Within r²SCAN, SnSi7 [Pm, no. 6] is found to have a Hill-averaged shear modulus GH of 59.27 GPa, a VRH Young's modulus of 144.7 GPa, a Poisson's ratio νH in the Hill approximation of 0.221, an empirical Vickers hardness estimate of 8.950 GPa, a speed of sound (longitudinal, polycrystalline) of 7.410 km s⁻¹ and an aggregate shear-wave velocity VS of 4.436 km s⁻¹.
Within PET-MAD-S 1.6 (machine-learned potential), Hf4NbN5 [I4/mmm, no. 139] is found to have a Hill-averaged shear modulus GH of 106.0 GPa, a VRH Young's modulus of 275.8 GPa, a C11 of 396.4 GPa, a C12 of 213.9 GPa, a C13 of 97.72 GPa and a C33 of 473.5 GPa.
Within r²SCAN, layered LiRhO2 is found to have a Hill-averaged shear modulus GH of 57.26 GPa, a VRH Young's modulus of 150.5 GPa, a C11 of 274.2 GPa, a C12 of 121.9 GPa and a C13 of 75.12 GPa.
Within GGA-PBEsol, zinc-blende ZnS [F-43m] is found to have a Hill-averaged shear modulus GH of 34.54 GPa, a VRH Young's modulus of 90.63 GPa, a C11 of 108.2 GPa, a C12 of 66.44 GPa and a C44 of 48.39 GPa. When it is measured, the shear modulus is 31.5 GPa (cubic), the Young's modulus is 74 GPa (polycrystal, standard CVD), the C11 is 104 GPa (cubic, single crystal), the C12 is 65 GPa (sphalerite, single crystal, 298 K) and the C44 is 43.6 GPa (sphalerite, single crystal, 298 K).
Within GGA-PBEsol, CuAu-ordered Ga2AsSb is found to have a Hill-averaged shear modulus GH of 32.66 GPa, a VRH Young's modulus of 82.80 GPa, a C11 of 105.7 GPa, a C12 of 29.49 GPa, a C13 of 43.54 GPa and a C33 of 90.31 GPa.
Within DFT-LDA, In4PN3 [P-43m] (remark: doubtful) is found to have a Hill-averaged shear modulus GH of 38.26 GPa, a VRH Young's modulus of 103.0 GPa, a C11 of 143.6 GPa, a C12 of 96.02 GPa, a C44 of 52.58 GPa and a Poisson's ratio νH in the Hill approximation of 0.346.
Within PET-OMat-S (machine-learned potential), Ta4TiN5 [P-6m2, no. 187] is found to have a Hill-averaged shear modulus GH of 208.2 GPa, a VRH Young's modulus of 513.2 GPa, a C11 of 609.3 GPa, a C12 of 176.9 GPa, a C13 of 143.8 GPa and a C33 of 736.7 GPa.
Within GGA-PBEsol, BaSe [Fm-3m, no. 225] (constrained to the BaTe lattice) is found to have a Hill-averaged shear modulus GH of 14.97 GPa, a VRH Young's modulus of 34.50 GPa, a C11 of 33.71 GPa, a C12 of 7.97 GPa and a C44 of 16.55 GPa.
Within MACE-MPA-0 (machine-learned potential), HfTiN2 [P4/mmm] (on the lattice of HfZrN2) is found to have a Hill-averaged shear modulus GH of 104.5 GPa, a VRH Young's modulus of 263.2 GPa, a C11 of 328.0 GPa, a C12 of 103.9 GPa, a C13 of 116.5 GPa and a C33 of 313.2 GPa.
Within PET-OMat-S (machine-learned potential), Ni3CoAl6 [P3m1, no. 156] is found to have a Hill-averaged shear modulus GH of 80.54 GPa, a VRH Young's modulus of 201.3 GPa, a C11 of 233.3 GPa, a C12 of 92.32 GPa, a C13 of 70.11 GPa and a C33 of 274.8 GPa.
Within PET-MAD-S 1.6 (machine-learned potential), Ti2V2Si3Ge [Pm, no. 6] is found to have a Hill-averaged shear modulus GH of 87.55 GPa, a VRH Young's modulus of 219.9 GPa, a Poisson's ratio νH in the Hill approximation of 0.256, a speed of sound (longitudinal, polycrystalline) of 7.166 km s⁻¹, an aggregate shear-wave velocity VS of 4.104 km s⁻¹ and a Debye characteristic temperature from elastic data of 561.1 K.
beta-GeTe was studied in SevenNet-0 (machine-learned potential), where its Hill-averaged shear modulus GH equals 35.97 GPa, its VRH Young's modulus equals 89.78 GPa, its C11 equals 169.4 GPa, its C12 equals 4.29 GPa, its C44 equals 19.04 GPa and its Poisson's ratio νH in the Hill approximation equals 0.248. As measured, GeTe (R3m) has a shear modulus of 23.4 GPa (ultrasonic pulse-echo time of flight) and a Young's modulus of 50.9 GPa (resonant ultrasound spectroscopy at room temperature). As measured, GeTe (rhombohedral, R3m) has a Poisson's ratio of 0.25 (ceramic, 300 K, derived from ultrasonic sound velocities).